Computed values

Task: estimate the r2SCAN+D3(BJ) result for CuPt-ordered In2SbAs (R3m) (remark: doubtful: it includes the strain energy of another functional's geometry).
Answer: total-energy difference E − E_I-42d 17.47 meV/atom

Task: estimate the LDA result for Ti2N2ClBr (Pmm2, no. 25).
Answer: lowest Γ-point phonon frequency excluding acoustic modes (imaginary reported as negative) 81.15 cm⁻¹

Q: What does vdW-DF give for MoSBr (F-43m, no. 216)?
A: The average volume per atom is 22.3 Å³/atom.

Q: What does PBE give for HfZrTi2Si8 (Cm)?
A: The formation energy per atom is -0.58 eV per atom.

Task: estimate the PW91 result for NaLiC2 (sodium lithium carbide) (Imm2, no. 44) (ε_biax = +3% in the (010) plane).
Answer: lowest Γ-point phonon frequency excluding acoustic modes (imaginary reported as negative) 175.7 cm⁻¹

Q: What does mBJ give for Ga2BSbAs2 (P3m1, no. 156)?
A: The electron effective mass m* is 0.22 mₑ.

Task: estimate the LDA+U+SOC result for Ba2ZrTiO6 (Fm-3m) (+0.8% biaxial strain in the (110) plane).
Answer: strain energy Es 1.924 meV/atom and mean in-plane normal stress in the tension-positive convention 2.850 GPa

Task: estimate the MACE-MPA-0+D3(BJ) (machine-learned potential) result for wurtzite aluminum nitride.
Answer: average volume per atom 10.4 Å³/atom
When AlN (P63mc) is measured, the volume is 10.43 Å³/atom (diffraction).

Q: What does HSE06@PBE give for Sb4S4BrI3 (Pm, no. 6) (uniaxial [001] strain of +1%) (remark: doubtful: the step to a band edge, which was taken from another method's bands, may not hold here)?
A: The theoretical Eg^dir is 2.246 eV.

Task: estimate the PET-MAD-S 1.6 (machine-learned potential) result for the Cu-In-Bi compound Cu6InBi (Pmm2, no. 25) (ε_biax = +1.5% in the (001) plane).
Answer: strain energy Es 2.148 meV/atom and mean in-plane normal stress in the tension-positive convention 1.541 GPa

Q: What does PET-OMat-S (machine-learned potential) give for TaAu3Se2Te2 (Cmm2, no. 35)?
A: The formation energy per atom is -0.30 eV per atom.

Q: What does LDA give for In2KCP (P4mm, no. 99) (ε_biax = -0.75% in the (110) plane) (remark: doubtful: it relaxed to a cell whose proportions differ from the given one's by over 8%)?
A: The electronic DOS in a window of about ±0.2 eV centered on the Fermi energy is 0.246 states/eV per atom, the strain energy Es is 0.713 meV/atom and the mean in-plane normal stress in the tension-positive convention is -0.653 GPa.